First-principles data

Within MACE-MPA-0 (machine-learned potential), LaTlSe2 (R-3m) is found to have a bulk modulus of 34 GPa.
Within MACE-MPA-0 (machine-learned potential), half-Heusler LiInSi is found to have a bulk modulus of 52 GPa.
Within MACE-MPA-0 (machine-learned potential), Mn3Ge (Pm-3n) is found to have a bulk modulus of 119 GPa. Experiment gives Mn3Ge (hexagonal kagome, antiferromagnetic, P63/mmc) a bulk modulus of 65.9 GPa (single crystal, 300 K, resonant ultrasound spectroscopy).
Within MACE-MPA-0 (machine-learned potential), ZrPtGe2 (P4/nmm) is found to have a bulk modulus of 137 GPa.
Within PET-OMat-S (machine-learned potential), Mo3RuIrPt (Amm2) is found to have a bulk modulus of 258 GPa.
Ga3B3As4Sb2 (P3m1) was studied in MACE-MPA-0 (machine-learned potential), where its bulk modulus equals 72 GPa.
CdHfN2 (I4_1/amd) was studied in PET-MAD-S 1.6 (machine-learned potential), where its bulk modulus equals 185 GPa.
Within DFT (PBEsol), Cu6AlSn (P-6m2) is found to have a bulk modulus of 142 GPa.
Within PET-OMAD-S (machine-learned potential), InGa3P2As2 (R3m) (at 8 GPa) is found to have a bulk modulus of 102 GPa.
Fe4CoZn5 (P4/mmm) was studied in SevenNet-l3i5 (machine-learned potential), where its bulk modulus equals 157 GPa.
Within MACE-MPA-0 (machine-learned potential), MoRh2 (I4/mmm) is found to have a bulk modulus of 247 GPa.
TaWNb2Si4As4 (I4mm) was studied in DFT (PBEsol), where its bulk modulus equals 175 GPa.